DFT results

DFT (PBEsol) run on Ge3Nb14N12 (space group P-6m2) finished: incompressibility = 280 GPa
DFT (PBEsol) run on Y₇Zr₈N₁₆ (space group R3̄m) finished: incompressibility = 205 GPa
DFT (r2SCAN) run on ZrPdSb (space group Pnma) finished: incompressibility = 139 GPa
DFT (r2SCAN) run on KBaZrNbO₆ (space group F4̄3m) finished: incompressibility = 172 GPa
DFT (r2SCAN) run on TcSi23O47F (space group P1) finished: incompressibility = 34 GPa
DFT (r2SCAN) run on AcZr₂N₃ (space group P6₃mc) finished: incompressibility = 195 GPa
DFT (PBEsol) run on Hf₆Zr₈Pd₇ (space group I4/mmm) finished: incompressibility = 136 GPa
DFT (r2SCAN) run on VAs₂ (vanadium diarsenide) (space group I4/mcm) finished: incompressibility = 109 GPa
r2SCAN+rVV10 run on Ta₄CoSe₂ (space group I4/mmm) finished: incompressibility = 88 GPa
r2SCAN+U run on FeTiO₃ (ferrous titanate) (space group P1̄) finished: incompressibility = 185 GPa; vs experimental value: FeTiO3 (R-3): bulk modulus 181 GPa (powder, synchrotron X-ray diffraction in a multi-anvil press)
r2SCAN+rVV10 run on Zr₇Ni₈Sn₄Sb₄ (space group I4̄m2) finished: incompressibility = 127 GPa
DFT (r2SCAN) run on Chevrel-type CdMo₆S₈ finished: incompressibility = 70 GPa
DFT (r2SCAN) run on BaCu₂SnS₄ (copper barium tin sulfide) (space group I222) finished: incompressibility = 33 GPa
r2SCAN+U run on KAg₂₃Ni₇InF₄₈ (space group P1̄) finished: incompressibility = 69 GPa
r2SCAN+D4 run on Bi3SbS6 (space group P21/m) finished: incompressibility = 34 GPa
DFT (r2SCAN) run on YHfF₇ (space group P2₁) finished: incompressibility = 54 GPa
DFT (r2SCAN) run on Pt₃Ge (space group C2/m) finished: incompressibility = 211 GPa
DFT (r2SCAN) run on Hf₁₉C₁₂Te₅ (space group P6̄2m) finished: incompressibility = 164 GPa
r2SCAN+rVV10 run on K₄Na₁₄Ba₉O₁₈ (space group P3̄m1) finished: incompressibility = 52 GPa
DFT (r2SCAN) run on 2H-AuAlO2 (space group P63/mmc) finished: incompressibility = 195 GPa
DFT (r2SCAN) run on AcAl₂ (space group I4₁/amd) finished: incompressibility = 61 GPa
r2SCAN+rVV10 run on MoTe₂OF₅ (space group P1̄) finished: incompressibility = 17 GPa
DFT (PBEsol) run on Al4GeP3 (space group P-4m2) finished: incompressibility = 77 GPa
r2SCAN+rVV10 run on SrBiGe(OH)Se3 (space group C2/m) finished: incompressibility = 32 GPa